DFT results

LDA gives YAl₂BN₄ [#156] a hole mass (harmonic mean over directions) of 0.656 m_e. r2SCAN predicts that Hf₂ZrSe₄Te₂ [#156] has a density of states within about 0.2 eV of the Fermi level of 0.178 states/eV per atom. HSE06@PBE gives Al₃P₂As [#156] (+0.75% (10-10) biaxial strain) a calculated smallest direct gap of 3.162 eV. PBE+D3(BJ) gives In₂GaTe₂S₂ [#6] a shortest distance from Ga to its first shell of neighbours of 2.268 Å and a longest distance from Ga to its first shell of neighbours of 3.102 Å. PBEsol predicts that Nb₃WSi₈ [#71] (with the lattice vectors of Mo₃WSi₈) has a calculated band gap of 0.00 eV. PBEsol gives Pb₂AsNbO₆ [#25] a volume of 14.4 Å³ per atom. r2SCAN gives FeGa₁₃ [#12] (remark: doubtful: it includes the strain energy of another functional's geometry) a formation energy of 0.13 eV per atom. PBE predicts that Ru₆Ir [#164] (at p = 1.5 GPa) has a density of states within about 0.4 eV of the Fermi level of 0.823 states/eV per atom. As measured, unstrained HfS3 (monoclinic P2_1/m, P21/m) has a band gap of 2.45 eV (single crystal, UV-VIS absorption). LDA predicts that hafnium trisulphide (HfS₃) [#11] (-3% axial strain along [001] at fixed cross-section) has a calculated band gap of 0.92 eV. PBE+U gives CuZnVO₄ [#91] a volume of 10.9 Å³ per atom. SevenNet-l3i5 (machine-learned potential) gives Ba₂SrHf₃O₉ [#123] a shear modulus (Hill average) of 96.99 GPa, a Young's modulus (Hill average) of 242.0 GPa, a Poisson's ratio (Hill average) of 0.247, a longitudinal speed of sound in a polycrystal of 6.055 km/s, a transverse speed of sound in a polycrystal of 3.508 km/s and an elastic Debye temperature of 473.9 K. PBEsol predicts that ordered Ge₀.₅Si₀.₅O₂ [#113] (+1% (001) biaxial strain) has a volume of 8.7 Å³ per atom. When FeCu (alloy, Fm-3m) is measured, the saturation moment per atom is 1.162 μB (0 K, saturation magnetization). r2SCAN gives FeCu [#123] a magnetic moment of 1.37 μB per atom. SevenNet-l3i5 (machine-learned potential) gives PbSi₂C₂Sn [#156] a shear modulus (Hill average) of 16.56 GPa, a Young's modulus (Hill average) of 46.71 GPa, an elastic constant C11 of 157.8 GPa, an elastic constant C12 of 81.66 GPa, an elastic constant C13 of 49.43 GPa and an elastic constant C33 of 123.4 GPa. PBE+U predicts that Mn2Cr3O8 [P63mc] has a magnetic moment of 1.23 μB per atom. PET-OMat-S (machine-learned potential) gives MnFeCo₃Ni₃ [#99] a lowest optical phonon at the zone centre (negative if imaginary) of 148.1 cm⁻¹. HSE06 predicts that Pb₂SnTiO₆ [#160] (-1% (0001) biaxial strain) has a calculated smallest direct gap of 4.166 eV. PET-OMAD-S (machine-learned potential) predicts that BaSn₂PAs [#99] has a volume of 33.3 Å³ per atom. PBE predicts that BaCaHf₂O₆ [#123] (remark: doubtful) has a hole mass (harmonic mean over directions) of 1.257 m_e. When PbI2 (P-3m1) is measured, the volume is 41.79 Å³/atom (diffraction). PBEsol+D3(BJ) gives 2H-plumbous iodide [#164] a volume of 38.4 Å³ per atom. PBEsol predicts that ε-iron monosilicide [#198] (-4.5% axial strain along [111] at fixed cross-section) has an energy relative to the unstrained cell of 34.73 meV/atom and a uniaxial stress, positive in tension of -24.14 GPa. PBEsol gives Ba2ZrPbO6 [P4/mmm] an electron effective mass of 0.30 electron masses. PBEsol predicts that Fe₄Mn [#139] has a volume of 10.8 Å³ per atom. PBEsol+D3 gives MgBe₂P₂ [#164] a shear modulus (Hill average) of 63.06 GPa, a Young's modulus (Hill average) of 157.0 GPa, an elastic constant C11 of 217.1 GPa, an elastic constant C12 of 57.47 GPa and an elastic constant C13 of 43.81 GPa.